DFT results

Within r2SCAN+D3(BJ)-ATM, the (110) surface of TiWGe2Si2 (space group F222) (8.2 Å film) is found to have a calculated electronic band gap of 0.00 eV.
The (100) surface of TaNb (space group P21/m) (5.6 Å film) was studied in vdW-DF-C09, where its calculated electronic band gap equals 0.00 eV.
Within DFT (PBE), M'-YTaO₄ is found to have a calculated electronic band gap of 3.99 eV. As measured, it has an optical gap of 5.1 eV (at an unstated temperature, from absorption and luminescence, on a powder).
A (112̄0) slab of trigonal N2 Sn1 Zn1 (space group P3m1) (slab thickness = 3.4 Å) was studied in DFT (PBEsol), where its calculated electronic band gap equals 0.86 eV.
WMoTe2S2 (space group P3m1) was studied in DFT (PBEsol), where its calculated electronic band gap equals 0.48 eV.
Within DFT (PBEsol), monoclinic ordered Sc₀.₅Al₀.₂₅In₀.₂₅N (space group Cm) is found to have a calculated electronic band gap of 1.26 eV.
A (001) slab of cubic Sr1 Te2 (space group Pa3̄) (slab thickness = 11.9 Å) was studied in DFT (PBE), where its calculated electronic band gap equals 1.46 eV.
monoclinic ordered Cd₀.₂Mg₀.₈O (space group Cm) was studied in HSE06@PBE, where its calculated electronic band gap equals 3.29 eV.
monoclinic Bi1 Sb3 Se2 Te4 (space group Pm) was studied in DFT (PBEsol), where its calculated electronic band gap equals 0.39 eV.
monoclinic Hf1 O5 W1 (space group Cc) was studied in HSE06@PBE, where its calculated electronic band gap equals 3.77 eV.
The (010) surface of In2AlPAs2 (space group Cm) (4.1 Å film) was studied in DFT (PBE), where its calculated electronic band gap equals 1.85 eV.
Within HSE06@PBE, rhombohedral ordered GaTe₀.₅Se₀.₅ (space group R3m) is found to have a calculated electronic band gap of 0.99 eV. Experimentally, GaTe0.5Se0.5 (alloy, monoclinic, C2/m) has a band gap of 1.8 eV (nanostructure, photoluminescence).